First-principles data

| formula | symmetry | system | method | remark | result | experiment |
|---|---|---|---|---|---|---|
| intermetallic IrNi₇ | Fm-3m | uniaxially strained by +1.5% along [001] | GGA-PBEsol | - | density 11.40 g/cm^3; mean nearest-neighbour distance 2.478 Å; shortest Ir nearest-neighbour distance 2.478 Å; largest Ir–ligand distance in the first coordination shell 2.503 Å; mean transverse normal strain -0.542 % | - |
| intermetallic TaCo₆Ti₅ | Cmmm | under 20 GPa | DFT-LDA | - | DOS within ~0.4 eV of E_F 1.093 states/eV per atom; largest single-site spin moment (m_max) 0.000 Bohr magnetons | - |
| intermetallic Mn₂NiSn | P4/mmm | - | MACE-MPA-0 (machine-learned potential) | - | minimum optical phonon frequency ω_min at the Γ point (imaginary modes negative) 117.1 cm^-1 | - |
| cobalt magnesium silicide Co₂MgSi | Fm-3m | - | PET-OMat-S (machine-learned potential) | - | longitudinal sound velocity v_l (polycrystalline) 6.692 km s⁻¹; transverse sound velocity v_t of the polycrystalline aggregate 3.676 km s⁻¹; Debye temperature derived from elastic moduli 539.0 K | - |
| calcium iridium bismuth oxide Ca₂IrBiO₆ | P-1 | at the lattice parameters of Sr₂IrBiO₆ | r²SCAN | doubtful | DOS within ~0.2 eV of E_F 0.382 states/eV per atom; DOS spin polarization near E_F -97.51 %; largest single-site spin moment (m_max) 0.964 Bohr magnetons | - |
| V4Mo3Ni | P4/mmm | - | r²SCAN | - | V/N 14 Å³ per atom | - |
| intermetallic Fe₅GaAl₄ | P4/mmm | - | GGA-PBEsol | - | magnetic moment per atom 0.3 μ_B/atom | - |
| Mg4 S1 Se2 Te1 | Ama2 | - | GGA-PBEsol | - | energy at which optical absorption first reaches 10 per micrometre 3.716 eV; R at 589 nm 18.59 %; n at 589 nm 2.515; extinction coefficient k at 589 nm 0.037; n at 193 nm 2.092; extinction coefficient k at 193 nm 1.921 | - |
| Bi2 Li2 O4 Se2 Zr1 | I4/mmm | - | r2SCAN+D3(BJ) | - | theoretical minimum vertical band gap 2.464 eV | - |
| intermetallic Mn₃CoFe₆Ni₆ | I4mm | uniaxially strained by +3% along [001] | r²SCAN | - | DOS within ~0.4 eV of E_F 0.660 states/eV per atom; DOS spin polarization near E_F -48.02 %; largest single-site spin moment (m_max) 3.612 Bohr magnetons; strain energy 5.378 meV/atom; uniaxial stress (tension positive) 5.186 GPa | - |
| lanthanum europium aluminum germanide LaEu₂Al₆Ge₆ | P-31m | - | r²SCAN | doubtful: it includes the strain energy of another functional's geometry | formation energy from the elements -0.5 eV per atom | - |
| intermetallic Rh₅Sn₃ | Cmmm | biaxial ε_∥ = -1.2%, (001) plane | r²SCAN | - | largest Rh–ligand distance in the first coordination shell 3.117 Å; out-of-plane strain normal to (001) 1.198 % | - |
| TiTa7 | P4/mmm | on the lattice of TiW7 | PBEsol+DMFT | - | theoretical E_g 0.0 eV | - |
| Be1 Cl6 Ge1 K1 Na1 | R3 | - | r²SCAN | doubtful | hole eff. mass (directional harmonic avg.) 4.520 m_e | - |
| intermetallic CaRh₅ | P6/mmm | - | r²SCAN | - | density 9.127 g/cm^3; mean nearest-neighbour distance 2.680 Å; unit cell dimension a 5.226 Å; unit-cell edge length c 4.266 Å; average first-shell bond length around the Rh site 2.613 Å | - |
| As1 Ga4 N1 P2 | Pmm2 | - | HSE | doubtful: it includes the strain energy of another functional's geometry | formation energy from the elements -0.4 eV per atom | - |
| C3 Ge2 Sn5 | R3m | - | r²SCAN | - | density 6.014 g/cm^3; mean nearest-neighbour distance 2.180 Å; unit cell dimension a 3.573 Å; unit-cell edge length c 58.06 Å; average of the 4 shortest interatomic distances from the C site 2.097 Å | - |
| In1 S1 Sb1 Se2 | P3m1 | uniaxially strained by +0.5% along [11-20] | DFT-LDA | - | strain energy 0.094 meV/atom; uniaxial stress (tension positive) 0.356 GPa; hole eff. mass (directional harmonic avg.) 0.469 m_e | - |
| C24H56BiI9N4 | P-1 | +3% uniaxial strain along [010], other dimensions held | r2SCAN+SOC | - | hole eff. mass (directional harmonic avg.) 4.038 m_e | - |
| C₈H₆N₂S₆ | P2₁/c | - | rVV10 | without LO-TO splitting | top zone-centre optical mode 3076 cm^-1 | - |
| Sc6Sn2S | P-3m1 | - | r²SCAN | - | V/N 22 Å³ per atom | - |
| indium aluminum nitride InAl₅N₆ | P3m1 | -3% (0001) biaxial strain, out-of-plane dimension fixed | r²SCAN | - | theoretical minimum vertical band gap 1.679 eV | - |
| zirconium cobalt germanide ZrCoGe₂ | P4/nmm | - | HSEsol | - | V/N 15 Å³ per atom | - |
| Mo2ReS3Se3 | Cm | - | r2SCAN+D3(BJ) | - | unit cell dimension a 12.79 Å; unit-cell edge length b 3.225 Å; unit-cell edge length c 9.827 Å; density 6.830 g/cm^3; mean nearest-neighbour distance 2.427 Å; cell angle beta (conventional cell) 121.4 degrees | - |
| tungsten silver selenide W₆AgSe₈ | R-3 | - | GGA-PBEsol | - | V/N 20 Å³ per atom | - |
| cadmium mercury telluride Cd₅Hg₂Te₇ | R3m | biaxial ε_∥ = +3%, (0001) plane | r²SCAN | - | strain energy 13.23 meV/atom; half-trace of the in-plane stress tensor (compression negative) 2.014 GPa | - |
| hafnium lead oxide Hf₃PbO | Cmcm | biaxial ε_∥ = -3%, (010) plane | GGA-PBEsol | - | V/N 18 Å³ per atom | - |
| CsGaSe3 | Cc | +3% shear strain between [100] and [010] | HSE | - | theoretical minimum vertical band gap 2.901 eV; strain energy 0.658 meV/atom; τ 0.195 GPa | CsGaSe3 (P21/c): optical gap 2.17 eV (at an unstated temperature, by diffuse reflectance, on a powder) |
| cobalt platinum palladium silicide CoPtPd₂Si₅ | P3m1 | uniaxially strained by +1.5% along [0001] | HSE | - | theoretical E_g 0.0 eV | - |
| Ge1 O1 Sr3 | Pnma | uniaxially strained by +2.4% along [010] | evGW0@r2SCAN | doubtful: the k-mesh, or the interpolation on it, may be too coarse | theoretical minimum vertical band gap 0.727 eV | - |
| 1T-HfSe₂ | - | uniaxially strained by +1.5% along [1-100] | HSE06+D3 | doubtful | effective mass of electrons 0.46 m_e | - |
| C₈H₄Sb₂ | P2₁/c | - | r2SCAN+D4 | doubtful: it includes the strain energy of another functional's geometry | formation energy from the elements 0.5 eV per atom | - |